Computed values

compound; space group; system; theory; remark; result; measured
γ-MgH₂; Pbcn; under uniaxial strain of -1.6% in the [010] direction; vdW-DF-cx; -; calculated band gap 3.7 eV; -
orthorhombic YCrO₃; -; under uniaxial strain of -0.8% in the [100] direction; PET-OMat-S (machine-learned potential); not the ground state; "energy relative to the unstrained cell 0.528 meV/atom; uniaxial stress, positive in tension -1.901 GPa"; -
tetragonal TiMoWO₉; P4mm; -; HISS; -; net moment 0.2 μB/atom; -
orthorhombic SrAu₂ZnSn; F222; atomic ordering with I4̄m2 symmetry; r²SCAN; -; "lattice constant a 6.279 Å; lattice constant b 6.281 Å; lattice constant c 11.79 Å; density 9.511 g/cm³; mean distance to the nearest neighbour 2.862 Å"; -
tetragonal Zr₃Pd₅; P4/mmm; -; r²SCAN; -; "elastic constant C33 264.1 GPa; elastic constant C44 46.92 GPa; Poisson's ratio (Hill average) 0.359; longitudinal speed of sound in a polycrystal 4.881 km/s; transverse speed of sound in a polycrystal 2.287 km/s; elastic Debye temperature 294.8 K"; -
tetragonal ScMn₃Au₁₂; P4/mmm; -; MACE-MPA-0 (machine-learned potential); not the ground state; "shear modulus (Hill average) 24.69 GPa; Young's modulus (Hill average) 69.21 GPa; elastic constant C11 138.8 GPa; elastic constant C12 103.0 GPa; elastic constant C13 107.7 GPa; elastic constant C33 140.7 GPa"; -
rhombohedral VPt₂S₆; R3̄; antiferromagnetic order between adjacent (101̄0) planes; r2SCAN+rVV10; -; volume 19 Å³/atom; -
C4H8N2O3; P21; at 2 GPa; rVV10; -; calculated band gap 4.2 eV; C4H8N2O3 (P21) at ambient pressure: optical gap = 4.95 eV (powder, 300 K, optical absorption onset)
rhombohedral Mg₂Cd₂S₃Te; R3m; -; GGA-PBEsol; -; "elastic constant C33 85.03 GPa; elastic constant C44 12.06 GPa; Poisson's ratio (Hill average) 0.363; longitudinal speed of sound in a polycrystal 4.294 km/s; transverse speed of sound in a polycrystal 1.989 km/s; elastic Debye temperature 224.8 K"; -
cubic TaMo₂; Fd3̄m; -; MN12-SX; -; density of states within about 0.2 eV of the Fermi level 0.660 states/eV per atom; -
orthorhombic Ti₄MoGeSi₂; Imm2; -2.4% isotropic strain within the (001) plane; r²SCAN; -; "density of states within about 0.2 eV of the Fermi level 0.597 states/eV per atom; energy relative to the unstrained cell 10.46 meV/atom; mean in-plane stress, positive in tension -4.726 GPa"; -
cubic Sr₂UCoO₆; Fm3̄m; -; r²SCAN; -; largest spin moment on one atom 2.540 μB; -